Simulation summary

Within r2SCAN, S-site C in 2H-molybdenum disulphide (2H polytype, at the measured lattice, charge 0, atom: C with 3 Mo at 2.01 to 2.02 Å and 1 S at 2.54 Å, part of the defect) is found to have a ground-state Bader charge of C of -0.85 e.
Within rev-vdW-DF2, the dissociation step *COOH → *CO + *OH on the (110) facet of IrAl terminated by both Al and Ir (remark: this method missed its lab check) is found to have an activation barrier relative to the adsorbed reactant of 0.78 eV.
the gas-phase dissociative ionization e⁻ + TiCl3(OtBu) → TiCl2(OtBu)⁺ + Cl + 2 e⁻ was studied in PBE0-D3(BJ)//ωB97X-D3(BJ) (remark: not checked against measurements), where its thermochemical threshold at 0 K equals 11.85 eV.
An O atom (bonded to 4 In; 3.86 Å from the defect) at interstitial H (charge +1; as a hydroxyl; nearest metals In at 2.5 Å, In at 2.6 Å, In at 2.6 Å, In at 2.9 Å and In at 3.1 Å) in amorphous mixed oxide of indium, gallium and zinc in the atomic proportions 10:1:1 was studied in r2SCAN (remark: such values missed their lab check; a learned potential made the glass), where its NQCC C_Q for ¹⁷O equals -2.93 MHz and its EFG asymmetry parameter η equals 0.53.
Cl on O's site in a stack of amorphous SiO2 between W(110) electrodes with 1.8 more O per nm² (2.2 Å from the electrode's outer plane at interface 1, at a site bonded to 1 Si + 2 W, 8.8×10¹³ per cm²) was studied in r2SCAN (remark: one site in one model; the defect moves or rebonds away from this site; not checked against measurements), where its defect formation energy, EF set by the metal electrode, μ from the total energies of the Cl2 and O2 molecules equals 1.55 eV.
Within CCSD(T)//ωB97X-D3(BJ), the gas-phase ion-pair formation e⁻ + SiMe(OMe)2 → SiMe(OMe)⁺ + OCH3⁻ + e⁻ (remark: not checked against measurements) is found to have a thermochemical threshold at 0 K of 9.78 eV.
the sublimation Ta2(OiPr)8(OMe)2(s) → Ta2(OiPr)8(OMe)2(g) (molecular crystal, SG P-1, 1 f.u./primitive cell) was studied in PBE0-D4//rev-vdW-DF2 (remark: the same calculation in rev-vdW-DF2 missed its lab check on differences between like compounds), where its sublimation energy at 0 K without ZPE equals 120.5 kJ mol⁻¹, its Δ_subH at 298 K equals 118.1 kJ mol⁻¹ and its ΔE_disp (D4 part of the static sublimation energy) equals 146.1 kJ mol⁻¹.
Within PBEsol + Boltzmann transport, hexagonal close-packed Ru(10-11) with one C adsorbate per cell (termination with the outermost layer 0.34 Å above the one beneath it, 105 Å² surface supercell) (remark: the same calculation in r2SCAN missed its lab check) is found to have a degree of diffuse electron scattering, 1 - p (0 when purely specular) of 0.635, a surface-scattering contribution to the resistivity–thickness product per surface, thick-film limit, averaged over current directions of 5.75 μΩ cm nm, a surface-scattering contribution to the resistivity–thickness product per surface, thick-film limit, current along [1-210] of 5.44 μΩ cm nm, a surface-scattering contribution to the resistivity–thickness product per surface, thick-film limit, current along [10-1-2] of 6.06 μΩ cm nm, a diffuse electron scattering cross section per defect of 12.2 Å² and a defect contribution to resistivity times film thickness, relative to the clean surface and normalized to 1 defect/nm² of 1.11 μΩ cm nm.
Ga on Sn's site in rutile SnO2 in P42/mnm (charge +1, spin 1, about C2v symmetry, nucleus: Sn with 6 O at 2.05 to 2.09 Å, 4.86 Å from the atom with the most spin, mean of 4 alike) was studied in r2SCAN on HSE06 geometries, where its net spin within the atom's Voronoi cell equals 0.000 electrons.
In-site Al in indium arsenide (InAs) (neutral charge state, defect density 1×10²⁰ cm⁻³) was studied in HSE06 (partly with r2SCAN force constants) + T-matrix and Boltzmann transport (remark: the same calculation in r2SCAN missed its lab check), where its avg. phonon-defect relaxation rate 1/τ_def (f = 0.5 THz) equals 0.041 ns⁻¹, its avg. phonon-defect relaxation rate 1/τ_def (f = 1 THz) equals 0.96 ns⁻¹, its avg. phonon-defect relaxation rate 1/τ_def (f = 1.5 THz) equals 10 ns⁻¹ and its avg. phonon-defect relaxation rate 1/τ_def (f = 2 THz) equals 50 ns⁻¹.
L12 LuPt3 in Pm-3m was studied in r2SCAN, where its lattice constant a equals 4.052 Å. When it is measured, a = 4.027 Å (X-ray powder diffraction).
the decomposition of surface-bound HCOOH to surface-bound CHOH and oxygen adatom on Ni(111) was studied in rev-vdW-DF2, where its O-C bond length in the transition state (breaking bond) equals 1.97 Å, its modulus of the imaginary harmonic frequency of the transition structure on a rigid slab equals 209 cm^-1, its total net Bader charge of the adsorbed species in the TS geometry equals -0.64 e and its ZPVE correction to the forward barrier height equals -0.04 eV.